Calculations on Ti5CN4 (P-6m2) with MACE-MPA-0 (machine-learned potential) yield a c44 of 31.84 GPa and a Poisson's ratio ν_H in the Hill approximation of 0.343. Experimentally, Ti5CN4 (alloy, Fm-3m) has a Poisson's ratio of 0.212 (298 K, sound velocity).

Calculations on rutile SnO2 (P42/mnm) with Hartree-Fock yield a calculated VBM–CBM gap of 12.1 eV. In the lab, it shows a band gap of 3.8 eV (rutile, powder, UV-vis-NIR diffuse reflectance).

With rVV10, we obtain for CdI2-type VTe2 a mean atomic volume of 27 Å³/atom. Measurements on VTe2 (C2/m) find a volume of 24.47 Å³/atom (diffraction).

Calculations on CsTlCu2Cl4 (I222) with r2SCAN+SOC yield a conduction-band effective mass of 1.01 m0.

Calculations on CuCd2As2O8 (P-1) with DFT-r2SCAN (remark: doubtful) yield a conduction-band effective mass of 4.70 m0.

With DFT-PBEsol, we obtain for CoGaF6 (R-3) a mean atomic volume of 12 Å³/atom.

With PET-MAD-S 1.6 (machine-learned potential), we obtain for YScNb2Ge2 (P4mm) (remark: without LO-TO splitting) a highest phonon wavenumber at q = 0 (without LO–TO splitting) of 237 cm-1.

With DFT-HSE06, we obtain for LaCo2Sb2 (Fmmm) (remark: doubtful: it relaxed to a cell whose proportions differ from the given one's by over 8%) a magnetic moment of 0.8 μ_B/atom.

Calculations on NdSF (Cmme) with B1WC yield a highest spin magnetic moment among all atomic sites of 2.841 Bohr magnetons.

Calculations on Rb2SiH6 (Fm-3m) with DFT (LDA) (remark: without LO-TO splitting) yield a highest phonon wavenumber at q = 0 (without LO–TO splitting) of 1744 cm-1. Experiment gives Rb2SiH6 (Fm-3m) a highest zone-centre phonon of 1742 cm⁻¹ (powder, Raman).

Calculations on AuGeAs2 (C2/m) (+1.5% biaxial strain in the (010) plane, other dimensions held) with DFT-PBEsol yield a softest optical mode frequency at q = 0 (negative if unstable) of 36.84 cm-1.

Calculations on MgCd4S2Se3 (R3m) with PET-MAD-S 1.6+D3(BJ) (machine-learned potential) yield a G_H of 15.51 GPa, a Young's modulus E in the Hill approximation of 42.50 GPa, a c11 of 79.41 GPa, a c12 of 43.62 GPa, a c13 of 39.05 GPa and a c33 of 87.76 GPa.

Calculations on Ca3ZnO4 (Cmmm) (-2.4% uniaxial strain along [001]) with DFT-HSE06 yield a calculated VBM–CBM gap of 4.6 eV.

With TM, we obtain for Pt4Pd6LiAu (I4/mmm) an average DOS within approximately ±0.4 eV of the Fermi level of 1.258 states/eV per atom.

With optB88-vdW, we obtain for CaMg5As4 (P-3m1) a c33 of 88.29 GPa, a c44 of 21.65 GPa, a Poisson's ratio ν_H in the Hill approximation of 0.318, a polycrystalline longitudinal elastic wave velocity v_l of 4.901 km/s, a polycrystalline shear wave velocity of 2.531 km/s and a Θ_D (elastic) of 298.3 K.

With r2SCAN+SOC, we obtain for NbPdZn2 (P4/mmm) an average DOS within approximately ±0.2 eV of the Fermi level of 0.397 states/eV per atom and a Fermi-surface average of v_F of 5.419 10⁵ m/s.

With PET-OMAD-S+D3(BJ) (machine-learned potential), we obtain for Mg2Cd3S5 (R-3m) (-2% biaxial strain in the (10-10) plane) a total energy per atom referenced to zero strain of 7.220 meV atom⁻¹ and an average in-plane normal stress (+ tensile, − compressive) of -3.244 GPa.

With LAK, we obtain for ZrTi2O (Cmmm) an average DOS within approximately ±0.2 eV of the Fermi level of 0.534 states/eV per atom and a Fermi-surface average of v_F of 3.271 10⁵ m/s.

With WC, we obtain for CaAgBi (F-43m) a mean atomic volume of 27 Å³/atom.

Calculations on F (Fmmm) (at 1 GPa) with SevenNet-l3i5+D3(BJ) (machine-learned potential) (remark: doubtful: it relaxed to a cell whose proportions differ from the given one's by over 8%) yield a mean atomic volume of 13 Å³/atom.

With HSE03, we obtain for Nb2TiMo2 (I4/mmm) an average DOS within approximately ±0.2 eV of the Fermi level of 1.117 states/eV per atom.

Calculations on Ca2Pd3Al (R-3m) with DFT-PBEsol (remark: without LO-TO splitting) yield a highest phonon wavenumber at q = 0 (without LO–TO splitting) of 303 cm-1.

Calculations on HfIrRhIn (I-4m2) with DFT-HSE06 (remark: without LO-TO splitting) yield a highest phonon wavenumber at q = 0 (without LO–TO splitting) of 186 cm-1.

With DFT-HSE06, we obtain for Cd2SeTe (I-42d) (at 2 GPa) a softest optical mode frequency at q = 0 (negative if unstable) of 36.82 cm-1.

Calculations on Sb4SSeTe4 (Cm) with PBEsol+D3(BJ) (remark: doubtful: the gap is so narrow that the bands may be crossed or inverted) yield a calculated VBM–CBM gap of 0.1 eV.

With DD-r2SCANH, we obtain for Al2CO (R-3m) a calculated smallest direct gap of 2.237 eV.

With DFT-PBEsol, we obtain for KBiSe2 (R3m) (at 6 GPa) (remark: without LO-TO splitting) a highest phonon wavenumber at q = 0 (without LO–TO splitting) of 188 cm-1.

Calculations on wurtzite-derived ZnSiN2 (+1% biaxial strain in the (001) plane, other dimensions held) with DFT-PBEsol yield a softest optical mode frequency at q = 0 (negative if unstable) of 139.2 cm-1, an ε_∞ (isotropic average) of 5.236 and a static refractive index n(0) averaged over directions of 2.288. In experiments on ZnSiN2 (Pna21), the refractive index is 2.205 (film, at 676.4 nm, along c, TE max guided mode, assumed to be n_z).

With DFT-r2SCAN, we obtain for YIn4As5 (I-4m2) a mean atomic volume of 30 Å³/atom.

With DFT-PBEsol, we obtain for Ba2AlAsO6 (Fm-3m) (remark: doubtful) an ε_∞ (isotropic average) of 5.255 and a static refractive index n(0) averaged over directions of 2.292.

Calculations on GeBiSe3 (R-3) with r2SCAN+D3(BJ) (remark: without LO-TO splitting) yield a highest phonon wavenumber at q = 0 (without LO–TO splitting) of 321 cm-1.

Calculations on InGa3SbAs3 (Amm2) with DFT-PBEsol yield a mean atomic volume of 25 Å³/atom.